NO-covered Pt(111), in-plane cell area 1.29 nm²
functional: rev-vdW-DF2
average chemisorption or physisorption energy per adsorbate at 0.8 per nm², negative if bound: -2.07 eV
average chemisorption or physisorption energy per adsorbate at 2.3 per nm², negative if bound: -2.01 eV
average chemisorption or physisorption energy per adsorbate at 4.7 per nm², negative if bound: -1.88 eV
average chemisorption or physisorption energy per adsorbate at 7.0 per nm², negative if bound: -1.74 eV
average chemisorption or physisorption energy per adsorbate at 9.3 per nm², negative if bound: -1.65 eV
average chemisorption or physisorption energy per adsorbate at 11.7 per nm², negative if bound: -1.48 eV

Si(100)-(2×1):H with one H on each dimer atom, etch step (*Ge)2(*SiH)SiF + HF(g) → (*Ge)(*SiH)SiF2 + *GeH (HF breaking the Si-Ge back bond; Ge in place of two of the site's Si neighbours), surface area of 1.18 nm² per cell
functional: ωB97M-V//r2SCAN+rVV10 with a CCSD(T) cluster correction
remark: r2SCAN+rVV10 missed its lab check on barriers
reaction barrier with respect to the adsorbed reactant: 1.78 eV
TS energy relative to separated reactants: 1.45 eV
activation energy of the reverse reaction: 2.09 eV

acetone adsorbed on hydroxylated anatase TiO2(001), with 4.7 terminal OH per nm², non-dissociative adsorption, θ = 0.78 nm⁻²
functional: r2SCAN+rVV10
remark: the real surface's reconstruction is left out; at best metastable, as a reacted form is lower in r2SCAN+rVV10
net atoms-in-molecules (Bader) charge on the adsorbate: 0.06 e
adsorbate-induced shift of the vacuum level: -0.65 eV

an extra Cu atom in amorphous TiO2, charge +2, mean over cells' lowest sites
functional: r2SCAN
remark: a learned potential made the glass
q_Bader(Cu): 1.24 e
total magnetic moment: 1 μB

the gas-phase reaction Al(CH3)Cl2 → AlCl2 + CH3
functional: CCSD(T)//PBE0-D3(BJ)
remark: not checked against measurements
enthalpy of reaction at 298 K: 348.4 kJ mol⁻¹

NH2/NH-terminated β-Si3N4(0001) (6.0 NH2 nm⁻², 6.0 NH nm⁻²), band of the N-H stretch of weakly hydrogen-bonded NH bonded to two Si (one mode per cell) at the reacting site after the step N-MoF5* + NH3 → N-MoF4(NH2)* + HF (earlier: MoF6 binds at N-H and loses F as HF; one surface proton had also moved), in-plane cell area of 1.5 nm²
functional: PBEsol
remark: not checked against measurements; the product may have lower forms
out-of-plane IR intensity per cell: 7.7 km/mol

the reaction MoO2(NH)Br* → MoO2NBr* + H* on Mo/N-terminated β-Mo2N(001)
functional: harmonic transition-state theory on optB88-vdW//rev-vdW-DF2
remark: the same calculation in rev-vdW-DF2 missed its lab check on barriers; the program warned about an electronic state
log10(kf/s⁻¹) at 200 °C: -2.6
log10(kf/s⁻¹) at 300 °C: 0.2
log10(kf/s⁻¹) at 400 °C: 2.2

methyl-terminated amorphous SiO2 with residual OH (2.8 Si-CH3 and 1.4 OH per nm²), a model of SiOCH, reaction [C4H7O2]* + Ru(EtCp)2 → EtCp* + [C4H7O2]Ru(EtCp) (Ru(EtCp)2 = bis(ethylcyclopentadienyl)ruthenium) at a full inhibitor layer of butanoic acid (bound by nPrCOOH + OH* → C4H7O2* + H2O; 0.7 per nm²), A = 1.45 nm² per cell
functional: HSE06-D3(BJ)//r2SCAN+rVV10
remark: not checked against measurements; one patch of a glass that a learned potential made; the slab may have a lower form
reaction energy from the separated reactants to the separated products: 2.92 eV

F on O's site in amorphous In-Ga-Zn oxide (In:Ga:Zn = 2:3:1)
functional: HISS
remark: a learned potential made the glass; not checked against measurements; some of its traps are shallow in r2SCAN, and may ionise in a larger cell
σ of ε(+1/-1) over sites: 0.44 eV

Al(CH3)Cl2 on the mixed aluminum/rhodium-terminated RhAl (110) surface
functional: rev-vdW-DF2
remark: some starts fell apart, so it may be short-lived
change in zero-point energy upon adsorption: 0 eV
net QTAIM charge on the adsorbate: -0.05 e
ΔWF on adsorption, 1.01 nm² per adsorbate: 0.02 eV
upper end of the adsorbate's harmonic vibrational spectrum: 3020 1/cm

SiHI3(a) → SiI3(a) + H(a) on NiSi(111)-Ni/Si
functional: harmonic transition-state theory on optB88-vdW//rev-vdW-DF2
remark: the same calculation in rev-vdW-DF2 missed its lab check on barriers; further bonds break past the saddle
log10(kf/s⁻¹) at 200 °C: 11.3
log10(kf/s⁻¹) at 300 °C: 11.5
log10(kf/s⁻¹) at 400 °C: 11.7
common logarithm of the rate constant of the back reaction in s⁻¹ per site, at 300 °C and unit coverages: -1.3
log10 of the reaction probability per gas-surface collision at 300 °C: 0.0

alpha-molybdenum disilicide (I4/mmm)
functional: RPA@PBEsol//rev-vdW-DF2
remark: not checked against measurements
formation energy per atom: -0.46 eV per atom
measured: formation enthalpy -137 kJ/mol (give or take 0.016, at 298 K, by combustion calorimetry)

gaseous SiHMe⁺, doublet, cation of: hydrido(methyl)silicon
functional: ωB97X-D3(BJ)
centre-to-ligand Si–H distance: 1.490 Å
silicon–carbon distance: 1.825 Å
bond angle ∠(C–Si–H): 119 degrees

aqueous-phase [Al(H2O)6]3+, octahedral coordination, spin singlet
functional: ωB97M-V/SMD//B3LYP-D4 with 12 explicit outer waters
average summed intrinsic atomic orbital charge of the outer-sphere waters: 1.05 e

gas-phase dissociative electron attachment e⁻ + RhCp(CO)(CNMe) → RhCp(CO)⁻ + CNMe, CNMe: methyl isocyanide
functional: B2GP-PLYP-D3(BJ)//ωB97X-D3(BJ)
remark: not checked against measurements
reaction threshold energy from thermochemistry at 0 K: 0.94 eV

gas-phase dissociation RhMeCl2 → RhMeCl + Cl
functional: PBE0-D3(BJ)//ωB97X-D3(BJ)
remark: not checked against measurements; a ground state's spin is unsure
bond dissociation energy at 0 K: 3.04 eV

amorphous sp²-BN, one Ne atom, at the transition state in the bottleneck of one simulation cell, within a ring of 7 B and 7 N, centered 1.63 Å from the nearest atom of the unperturbed glass, shortest contact Ne···N 2.33 Å
functional: r2SCAN+rVV10
remark: the glass is a bond-switching model; bonds of the glass change
q_Bader(Ne): -0.06 e
maximum atomic displacement of the glass: 0.72 Å
glass-network distortion energy ΔE_dist: 0.78 eV

β-Ga2O3 (C2/m), C on O's site next to N on O's site, charge 0, spin 1/2, on the O site with 3 Ga at a mean 1.87 Å and the O site with 3 Ga at a mean 1.87 Å, about Cs symmetry, nucleus: N with 1 C at 1.43 Å and 3 Ga at 1.97 to 2.06 Å, part of the defect, 1.43 Å from the atom with the most spin
functional: DD-PBE0 on HSE06 geometries
remark: this charge is never the stable one
¹⁴N Fermi contact hyperfine constant: 3.23 MHz
axial part b of the ¹⁴N hyperfine interaction (A∥ = a_iso + 2b): 7.87 MHz
atomic spin population (Voronoi partitioning): 0.144 electrons

TiN (titanium nitride) (Fm-3m), vacancy-mediated silicon diffusion, occupying the Ti lattice site, associated with a missing Ti atom
functional: PBEsol on r2SCAN geometries
remark: not checked against measurements
solute–vacancy binding energy (positive = attractive): 0.32 eV

(01-12) surface of α-AlF3 at its pentacoordinate site, reaction Al(C2H5)* + F* + Zn(C2H5)2(g) → Al(C2H5)2* + ZnF(C2H5)(g) at a top Al atom (originally bonded to 5 F), surface area of 1.92 nm² per cell
functional: ωB97M-V//r2SCAN+rVV10
remark: not checked against measurements; a state may be metastable
ligand uptake energy (negative = exothermic): 2.66 eV

reaction Ti(C6H6)* → Ti* + C6H6* on Al-terminated γ-TiAl(110)
functional: rev-vdW-DF2
remark: this method puts whole depositions too far uphill
reaction energy relative to isolated adsorbed species, without coadsorbate interactions: 1.96 eV

O DB with two Hf back bonds near the amorphous HfO2/monolayer WSe2 interface, 1.2 Å into the amorphous HfO2 from interface 2, total charge 0, reaction: O-H → bare O + H on a nearby anion
functional: HSE06+D3(BJ) + transition-state theory with a kT/h prefactor
remark: one path at one site in one model; may include a change elsewhere in the stack; not checked against measurements
log10(k_forward [s⁻¹]), ZPE included, at 125 °C: 9.8
log10(k_forward [s⁻¹]), ZPE included, at 400 °C: 11.3

PtTe (R-3m)
functional: r2SCAN + Boltzmann transport with electron-phonon scattering
remark: this method missed its lab check; without dispersion, so weakly bound layers or chains may lie too far apart
ρph along the a axis at 295 K: 10.7 μΩ-cm
phonon-limited electrical resistivity along c at 295 K: 24.1 μΩ-cm
resistivity due to phonon scattering at T = 295 K (1/σ_avg, with σ averaged over directions): 13.2 μΩ-cm
electron mean free path λ at 295 K, from the ρλ product and the phonon-limited resistivity: 9.09 nm

wurtzite ZnO (P63mc), Li on Zn's site, in its lowest form at each charge
functional: r2SCAN
remark: unreliable, as a carrier is only weakly bound; not checked against measurements
dE_f/dε for biaxial strain in the (001) plane, tension positive, q = 0: 49 meV/%
strain derivative of the defect formation energy for uniaxial stress along [100] (tensile strain positive), charge state 0, minimum over defect orientations: 13 meV/%
strain sensitivity of the defect formation energy under [100] uniaxial tensile stress, signed maximum over orientations (q = 0): 13 meV/%